When a titanium dopant on a molybdenum site (site 1 of 2) in NbMo5Ir2 (space group P-4m2, No. 115) (1/20 substitution) is calculated with r²SCAN, the DOS within ~0.4 eV of E_F is 0.954 states/eV per atom.

When a neutral silicon antisite on the titanium site in ordered Hf0.5Ti0.5Si2 (space group Pmma, No. 51) (vs. pure elements, 48 atoms/cell) is calculated with PBEsol, the ΔE_f is 4.3 eV.

When ordered In0.25Ga0.75As0.125P0.375Sb0.5 (space group Fmm2, No. 42) is calculated with HSE06, the calculated bandgap energy is 0.7 eV.

We ran HLE16 on the (010) surface of Ba2SiO4 (space group P21/m) (5.7 Å film) and found that its conduction band minimum below the vacuum level is 1.4 eV.

When the (10-10) PdAuSb2 surface (space group P-3m1, No. 164) (7.4 Å thin film) is calculated with PBEsol, the DOS within ~0.2 eV of E_F is 0.552 states/eV per atom.

We ran mBEEF on the neutral silver vacancy (next to 11 Ag and 1 Cr) in CrAg8 (space group I4/mmm, No. 139) (in the chromium-rich limit, using a cell of 27 atoms) (remark: doubtful: it includes the strain energy of another functional's geometry) and found that its ΔE_f is 0.7 eV.

We ran HSE06 on Ca7Mg2SN5 (space group P1, No. 1) (middle impurity pair) and found that its calculated largest energy gap near the Fermi level is 1.295 eV and its calculated energy gap between occupied and unoccupied states is 0.861 eV.

When Ca2IrO4 (space group Cmmm, No. 65) is calculated with PBEsol, the V/N is 14 Å3/atom. As measured, Ca2IrO4 (P-62m) has a volume of 11.70 Å³/atom (diffraction).

We ran PET-MAD-S 1.6 (machine-learned potential) on Hf3TaNb2C6 (space group C2/m) and found that its formation energy is -0.9 eV/atom.

We ran LDA on Se substituting for Ta in beta-TaNO (space group P21/c) (1 in 8) and found that its M_tot per cell is 0.956 μB and its maximum site-projected spin moment is 0.413 μB.

When the (10-10) Pd2Cu7 surface (space group P-31m, No. 162) (7.8 Å thin film) is calculated with r²SCAN, the mean nearest-neighbour (NN) spacing is 2.471 angstrom, the vertical distance between the film's topmost and bottommost nuclei is 6.711 angstrom and the shortest interatomic distance is 2.424 angstrom.

When YScTa2Ir4Sb4 (space group Pm, No. 6) is calculated with r²SCAN, the calculated bandgap energy is 0.9 eV.